DFT results

We ran r²SCAN+D3(BJ)-ATM on cubic Ba2TlTaO6 (Fm-3m, no. 225) and found that its total (electronic + ionic) dielectric constant is 39.1.
When SbTlF6 (R-3) is calculated with DFT (PBEsol), the total (electronic + ionic) dielectric constant is 5.2.
We ran DFT (r2SCAN) on tetragonal Al2TeSe4 (I4/m, no. 87) and found that its total (electronic + ionic) dielectric constant is 16.7.
When trigonal CaSnSeO6 (P312, no. 149) is calculated with r²SCAN+D3(BJ), the total (electronic + ionic) dielectric constant is 9.8.
When tetragonal Hf3PbO8 (I-42m, no. 121) is calculated with DFT (r2SCAN), the total (electronic + ionic) dielectric constant is 152.5.
We ran DFT (PBEsol) on monoclinic Ca3WO6 (P2_1/c, no. 14) (+1.5% shear deformation between [100] and [010]) and found that its total (electronic + ionic) dielectric constant is 27.1. When unstrained Ca3WO6 (P21/c) is measured, the static permittivity is 15.3 (polycrystal, microwave dielectric measurement).
When HfSnO4 (I41/amd) is calculated with DFT (PBEsol), the total (electronic + ionic) dielectric constant is 26.5.
When tetragonal Al4N3P (I-42m, no. 121) is calculated with DFT (PBEsol) (remark: doubtful), the total (electronic + ionic) dielectric constant is 10.5.
We ran DFT (r2SCAN) on tetragonal ZnInAlS4 (I-4, no. 82) (ε_biax = +3% in the (100) plane, all other strains zero) and found that its total (electronic + ionic) dielectric constant is 8.5.
When monoclinic AuAsO2 (P2_1/m, no. 11) (+1.6% (001) biaxial strain) is calculated with DFT (PBEsol) (remark: doubtful), the total (electronic + ionic) dielectric constant is 47.8.
We ran DFT (r2SCAN) on rhombohedral In2Al5As4P3 (R3m, no. 160) (+1% (0001) biaxial strain) and found that its total (electronic + ionic) dielectric constant is 11.0.
We ran DFT (r2SCAN) on rhombohedral Ba3La4S9 (R3, no. 146) and found that its total (electronic + ionic) dielectric constant is 14.2.